Computed values

1. wurtzite SiC, (10-10)-plane biaxial strain: +3%: PBEsol volume 10.9 Å³ per atom; vs experimental value: unstrained SiC (P63mc): volume 10.34 Å³/atom (diffraction)
2. ScRu (Pm-3m, cubic), in the unit cell of TiRu: r2SCAN density of states within about 0.2 eV of the Fermi level 0.608 states/eV per atom, mean Fermi velocity 7.120 10⁵ m/s, shear modulus (Hill average) 83.00 GPa, Young's modulus (Hill average) 223.5 GPa, elastic constant C11 387.8 GPa, elastic constant C12 169.3 GPa; vs experimental value: unstrained ScRu (B2, Pm-3m): Young's modulus 155 GPa
3. Sc3AgN (Pm-3m, cubic), in the unit cell of Sc3InN: PBEsol density of states within about 0.2 eV of the Fermi level 1.469 states/eV per atom, Drude plasma energy (mean over directions) 2.146 eV, resistivity times mean free path, ρλ (mean over directions) 11.74 10⁻¹⁶ Ω m²
4. fluorite-type SrCl2, (110)-plane biaxial strain: -0.5%: PET-MAD-S 1.6 (machine-learned potential) mean lattice thermal conductivity at 300 K 2.730 W/(m K), mean lattice thermal conductivity at 300 K with a single isotope of each element 2.748 W/(m K); vs experimental value: unstrained SrCl2 (Fm-3m): thermal conductivity 2.2074 W/(m K) (ceramic, 299.01 K, 99% dense, hot pressed with 3 vol% TiO2, corrected for radiation and TiO2, radial heat flow)
5. GaBNAs (P-6m2, hexagonal), (0001) in-plane biaxial strain of +1%, no out-of-plane cell relaxation: LDA energy relative to the unstrained cell 5.122 meV/atom, mean in-plane stress, positive in tension 5.313 GPa
6. L12 TaCo3, +2% uniaxial deformation along [001], cell otherwise fixed: PBEsol density of states within about 0.2 eV of the Fermi level 1.014 states/eV per atom, mean Fermi velocity 2.470 10⁵ m/s, Drude plasma energy (mean over directions) 4.313 eV, Drude plasma energy (in the basal plane) 4.304 eV, Drude plasma energy (along c) 4.331 eV, resistivity times mean free path, ρλ (mean over directions) 9.540 10⁻¹⁶ Ω m²
7. B2 TiRu, at a pressure of 3 GPa: PBE (remark: without LO-TO splitting) highest zone-center phonon 226 cm⁻¹
8. Si2CSn (Fmm2, orthorhombic), uniaxially strained by -1% along [001]: PET-OMat-S (machine-learned potential) volume 18.8 Å³ per atom
9. AlB2-type MoB2, at a pressure of 4 GPa: PET-MAD-S 1.6 (machine-learned potential) volume 8.6 Å³ per atom; vs experimental value: MoB2 (P6/mmm) at ambient pressure: volume 8.36 Å³/atom (diffraction)
10. PbHCl (P4/nmm, tetragonal), in the unit cell of PbFCl: PBEsol electron effective mass 0.27 electron masses
11. wurtzite BeS (P63mc, hexagonal): PBEsol computed smallest direct gap 5.027 eV
12. rocksalt YAs: r2SCAN (remark: doubtful) electron-phonon coupling constant λ 0.088, electrons' mean free path at 300 K 32.28 nm
13. ordered Sc0.5Ga0.5N (R-3m, rhombohedral), (0001) in-plane biaxial strain of +1%, no out-of-plane cell relaxation: PBEsol computed band gap 1.40 eV
14. Ti2NbCN2 (I4/mmm, tetragonal): PET-OMat-S (machine-learned potential) formation energy -1.30 eV per atom
15. Ti2HfCN2 (I4/mmm, tetragonal): PBEsol bulk modulus 273 GPa
16. CsCl-type LaCd (Pm-3m): PET-OMAD-S (machine-learned potential) elastic constant C11 38.13 GPa, elastic constant C12 49.44 GPa, elastic constant C44 24.28 GPa